crystal, functional, cell length a [angstrom], unit-cell parameter b [angstrom], cell length c [angstrom], lab value
barite (BaSO4), PBE0, 8.904, 5.505, 7.194, "a = 8.886, b = 5.455, c = 7.16 Å (single crystal, 300 K, single-crystal X-ray diffraction, on the paper's own axes)"